Simulation summary

NiTeO4 [P21/c] by HSE -> ΔH_f -1.1 eV atom⁻¹
hexagonal Ga₃V₁₂C₈ [P6₃/mcm] by r²SCAN -> ΔH_f -0.6 eV atom⁻¹
AgNb3O8 [Ibam] by r²SCAN -> ΔH_f -2.5 eV atom⁻¹
monoclinic ordered Ta₀.₅Nb₀.₅O₂ [C2/m] by r²SCAN -> ΔH_f -2.8 eV atom⁻¹
triclinic PdBe₃₁O₃₂ [P1] by r²SCAN -> ΔH_f -2.8 eV atom⁻¹
tetragonal SnCdCs₂Te₄ [I-42m] by r2SCAN+rVV10 -> ΔH_f -0.8 eV atom⁻¹
tetragonal ZrLiSb [P4/nmm] by r²SCAN -> ΔH_f -0.7 eV atom⁻¹
Ga8As7N [F-43m] by r²SCAN -> ΔH_f -0.3 eV atom⁻¹
trigonal Ca₂BaBr₆ [P-31m] by r2SCAN+rVV10 -> ΔH_f -2.3 eV atom⁻¹
rhombohedral Co₁₅Mn₂Ce₂ [R-3m] by r²SCAN -> ΔH_f -0.1 eV atom⁻¹
trigonal Sr₂₄Sb₇B₈O₂₄P [P-3m1] by r²SCAN -> ΔH_f -2.6 eV atom⁻¹
monoclinic Bi₂CaO₄ [C2/c] by HSE -> ΔH_f -1.7 eV atom⁻¹
Sr2CeIrO6 [P21/c] by r2SCANh -> ΔH_f -2.6 eV atom⁻¹
monoclinic ScBiO₃ by r²SCAN -> ΔH_f -2.5 eV atom⁻¹
cubic Mg₂Si [Fm-3m] by HSE -> ΔH_f -0.2 eV atom⁻¹ [lab value: formation enthalpy = -67 kJ/mol]
antiperovskite Mg₃SbN by r²SCAN -> ΔH_f -0.8 eV atom⁻¹
NiGa5 [I4/mcm] by r²SCAN -> ΔH_f -0.2 eV atom⁻¹
Cu2ZnSiTeSe3 [Cm] by r2SCAN+rVV10 -> ΔH_f -0.4 eV atom⁻¹
corundum-type Nb₂Mg₄O₉ by r2SCAN+rVV10 -> ΔH_f -3.0 eV atom⁻¹ [lab value: formation enthalpy = -3.057 eV/atom (powder, DSC heat of reaction of MgO with Nb2O5)]
orthorhombic PbAg₂Te₃ [Immm] by r2SCAN+rVV10 -> ΔH_f -0.1 eV atom⁻¹
Zr3Cu4Ga4 [Immm] by r²SCAN -> ΔH_f -0.5 eV atom⁻¹
rock-salt ZrN [Fm-3m] by r²SCAN -> ΔH_f -1.9 eV atom⁻¹ [lab value: formation enthalpy = -88 kcal/mol (rock-salt, 298 K)]
tetragonal Hg₂AgBSe₄ [I-42m] by r2SCAN+rVV10 -> ΔH_f -0.2 eV atom⁻¹
orthorhombic FeZrP [Pnma] by GGA-PBEsol -> ΔH_f -1.2 eV atom⁻¹
tetragonal Bi₂AgHo [P4/nmm] by r2SCAN+rVV10 -> ΔH_f -0.5 eV atom⁻¹
Nb2Te2S [P21/m] by r²SCAN -> ΔH_f -0.8 eV atom⁻¹
Pr4Pt3Te [Cmcm] by r²SCAN -> ΔH_f -1.3 eV atom⁻¹
monoclinic Ge₃F₈ [P2₁/c] by r2SCAN+rVV10 -> ΔH_f -2.4 eV atom⁻¹
orthorhombic Nb₂Tl₅S₄Br₉ [Immm] by r2SCAN+rVV10 -> ΔH_f -1.0 eV atom⁻¹
half-Heusler BiPtCe by r²SCAN -> ΔH_f -1.1 eV atom⁻¹
orthorhombic OsSc₃C₄ [Immm] by r²SCAN -> ΔH_f -0.6 eV atom⁻¹
HoCr4Al8 [I4/mmm] by r²SCAN -> ΔH_f -0.3 eV atom⁻¹